Simulation summary

Calculations on CoRu2Si6 (P-3m1) with PBEsol yield a mean atomic volume of 14 Å3/atom.
With PET-OMat-S (machine-learned potential), we obtain for ordered AlAs0.875Sb0.125 (No. 6) a mean atomic volume of 24 Å3/atom.
Calculations on HfSnO4 (No. 14) (+3% uniaxial strain along [001], other dimensions held) with PBEsol yield a lowest Γ-point phonon frequency excluding acoustic modes (imaginary reported as negative) of 90.59 cm^-1, a ⟨ε_∞⟩ of 4.680 and an orientationally averaged refractive index in the long-wavelength limit of 2.163.
With PBE, we obtain for Mg5S3Se2 (R3m) a mean atomic volume of 25 Å3/atom.
Calculations on TiSiC2 (No. 156) (+3% biaxial strain in the (0001) plane, other dimensions held) with PBEsol (remark: doubtful) yield a hole conductivity effective mass (directional harmonic mean) of 0.667 m_0.
Calculations on BaInAs (No. 156) with PBEsol yield a calculated E_g (direct) of 0.792 eV.
With PBEsol, we obtain for Ta2NbRu3 (No. 123) a mean atomic volume of 16 Å3/atom.
With PBEsol, we obtain for Fe3Co3Pd2Ni4 (No. 8) (+2.4% uniaxial strain along [100]) a mean atomic volume of 12 Å3/atom.
Calculations on InGa2P3 (No. 156) (-2.4% biaxial strain in the (11-20) plane) with PBE yield a mean atomic volume of 22 Å3/atom.
With PBE, we obtain for Hf2ZrSiO8 (No. 115) (at 1.5 GPa) a mean atomic volume of 11 Å3/atom.
Calculations on α-trilithium nitride (+1% biaxial strain in the (0001) plane) with SevenNet-l3i5+D3(BJ) (machine-learned potential) yield a strain energy of 1.181 meV/atom and a mean biaxial stress (tension positive) of 1.749 GPa.
Calculations on PtCo2Pd5 (No. 6) with EAM (force field) (remark: without LO-TO splitting) yield an ω_max(Γ) of 244 cm^-1.
Calculations on hafnium(IV) carbide (No. 225) (on the lattice of HfN) with PBE yield a ν (Hill average) of 0.225, a longitudinal wave speed c_L in a polycrystal of 6.686 km s⁻¹, an aggregate shear-wave velocity V_S of 3.984 km s⁻¹ and a Debye characteristic temperature from elastic data of 579.1 K. As measured, unstrained HfC (Fm-3m) has a Poisson's ratio of 0.166 (polycrystal, 95% dense, 298 K) and a Debye temperature of 553 K (from elastic constants, per gram-atom of alloy).
With LDA, we obtain for aluminum orthotantalate (No. 36) (+1.5% uniaxial strain along [001]) an electron effective mass m* of 2.13 m_0.
With r²SCAN, we obtain for ordered Hf0.6Ti0.4N (No. 166) a near-Fermi-level density of states (DOS, window half-width ≈ 0.2 eV) of 0.322 states/eV per atom.
With MACE-MPA-0 (machine-learned potential), we obtain for antiperovskite La3InN (Pm-3m) (-3% biaxial strain in the (001) plane) a strain energy of 18.87 meV/atom and a mean biaxial stress (tension positive) of -4.000 GPa.
Calculations on InGa3Al2N6 (No. 146) (+3% biaxial strain in the (0001) plane, other dimensions held) with PBEsol yield an electron effective mass m* of 0.17 m_0.
With rSCAN, we obtain for SbGa4PAs4 (Cm) (remark: doubtful) an electron effective mass m* of 0.26 m_0.
With r²SCAN, we obtain for ilmenite-type MnGeO3 (R-3) (-3.6% uniaxial strain along [0001]) a mean atomic volume of 10 Å3/atom. Experimentally, unstrained MnGeO3 (Pbca) has a volume of 12.07 Å³/atom (diffraction).
Calculations on ordered Mg0.25Cd0.5Zn0.25Te (No. 8) (+0.5% uniaxial strain along [001]) with MACE-MPA-0+D3(BJ) (machine-learned potential) yield a strain energy of 0.096 meV/atom and a uniaxial stress (+ tensile, − compressive) of 0.189 GPa.
With r²SCAN, we obtain for HfSiO4 (Imm2) (on the lattice of GeSiO4) (remark: doubtful) a hole conductivity effective mass (directional harmonic mean) of 1.819 m_0.
With GFN1-xTB (tight binding), we obtain for TiSi4C5 (No. 160) (at 2 GPa) a mean atomic volume of 11 Å3/atom.
Calculations on Bi8Se3P (No. 156) with r²SCAN+D3(BJ) yield a mean atomic volume of 30 Å3/atom.
With SCAN, we obtain for In3Ga4Sb2As5 (No. 160) a calculated band gap E_g of 0.0 eV.
With PBE, we obtain for ordered HgS0.4Se0.4Te0.2 (No. 21) an energy relative to the Imm2 ordering with 29% unlike pairs of 0.103 meV/atom.
Calculations on La3Ni2B2N3 (No. 139) with PBEsol yield a mean atomic volume of 14 Å3/atom. Experiment gives La3Ni2B2N3 (I4/mmm) a volume of 14.38 Å³/atom (diffraction).
Calculations on ordered Ga0.5Al0.5N (No. 26) (-3% uniaxial strain along [010]) with PBEsol yield a unit cell dimension a of 3.182 angstrom, a length of lattice vector b of 5.278 angstrom, a unit-cell parameter c of 5.122 angstrom, a crystal density of 4.815 g/cm3, a ⟨d_NN⟩ of 1.891 angstrom and a shortest bond length from Ga to its first coordination sphere of 1.930 angstrom.
With PBE, we obtain for TlNaCl2 (No. 166) (remark: without LO-TO splitting) an ω_max(Γ) of 161 cm^-1.
Calculations on Nb4BPSe2 (P-3m1) with SevenNet-l3i5 (machine-learned potential) (remark: doubtful: it relaxed to a cell whose proportions differ from the given one's by over 8%) yield a C44 of 50.15 GPa.
Calculations on TaAg3 (No. 221) (+3% uniaxial strain along [111]) with PBE yield a unit cell dimension a of 4.180 angstrom, a crystal density of 11.48 g/cm3, a ⟨d_NN⟩ of 2.916 angstrom, a shortest bond length from Ag to its first coordination sphere of 2.916 angstrom, a maximum first-shell bond length around silver of 2.994 angstrom and a mean transverse normal strain of -0.941 %.
With PBE, we obtain for hexagonal LaCl3 (P63/m) (+2.4% biaxial strain in the (0001) plane) a lattice strain Δd/d_0 of the (0001) planes of -2.007 %.
With PET-OMat-S (machine-learned potential), we obtain for Cu6GaBi (No. 25) a lowest Γ-point phonon frequency excluding acoustic modes (imaginary reported as negative) of 53.30 cm^-1.